Computed values

Cd3BeSe4 (P-43m), erbium dopant on a cadmium site (Er_Cd), in the growth that favours it most / r2SCAN+rVV10 with HSE06 band edges / defect formation enthalpy with the Fermi energy at midgap 0.71 eV
tetragonal Ru2Ge3 (001) surface, top layer a half-occupied layer of RuGe2, then Ru / r2SCAN / work function 4.72 eV
L11 PtAg (10-11) surface (R-3m), top layer a half-occupied layer of Pt, then Ag / r2SCAN / work function 4.92 eV
C12H18Br4 (Cc), bromine vacancy (V_Br), site 4a at 0.36 0.02 0.31, in equilibrium with the phases into which the crystal would decompose / r2SCAN+rVV10 with HSE06 band edges / defect formation enthalpy with the Fermi energy at midgap 1.27 eV
beta-anhydrous magnesium sulfate (100) surface, top layer a half-occupied layer of Mg, then 3 O, from the bulk band edges / r2SCAN / electron affinity χ 0.80 eV
Cu2GaAlSe2S2 (C2), Si on Al's site / HSE06 (remark: further charges may be stable) / E(+1/-1) - E_VBM 2.02 eV / E_CBM - E(+1/-1) 0.15 eV
Mo0.75Cr2.25Ge (Pm-3n), random alloy / r2SCAN / volume per atom 13.4 A^3/atom
Ho2FeC4 (011) surface (Ibam), top layer C, then HoC / r2SCAN (remark: 4f moments left out) / sphere-integrated magnetisation of the outermost iron atoms 1.99 μ_B
wurtzite-derived Mg2SbN3 (Cmc21), Sb on N's site, site 8b at 0.16 0.17 0.39 / DD-RSH-CAM (remark: further charges may be stable) / E(+1/0) - E_VBM 1.78 eV / E_CBM - E(+1/0) 1.55 eV
β-gallium sesquioxide, complex formed by a fluorine dopant on an oxygen site and the gallium vacancy (F_O–V_Ga) / HSE06 (remark: v_Ga can rearrange into a lower defect) / complex binding energy for F_O^+1 + V_Ga^0 → (F_O-V_Ga)^+1 (energy released on pairing) 0.80 eV / complex binding energy for F_O^+1 + V_Ga^-1 → (F_O-V_Ga)^0 (energy released on pairing) 1.20 eV / complex binding energy for F_O^+1 + V_Ga^-3 → (F_O-V_Ga)^-2 (energy released on pairing) 2.12 eV
zinc telluride (ZnTe) (R-3m) / r2SCAN+rVV10 / volume per atom 27.9 A^3/atom; vs experiment: ZnTe (F-43m): volume 28.08 Å³/atom (diffraction)
Ra2B5O9I (Pnn2) / r2SCAN / volume per atom 14.2 A^3/atom